According to DFT-PBEsol, V5B2Si in I4/mcm (+1.6% biaxial strain in the (100) plane) has a volume of 11 Å³/atom. In experiments on unstrained V5B2Si (I4/mcm), the volume is 11.38 Å³/atom (diffraction).
According to DFT-PBEsol, Co$_{2}$NiSi$_{6}$ in P-3m1 (biaxially strained by -1% in the (0001) plane) (remark: doubtful) has an energy relative to the unstrained cell of 2.790 meV/atom.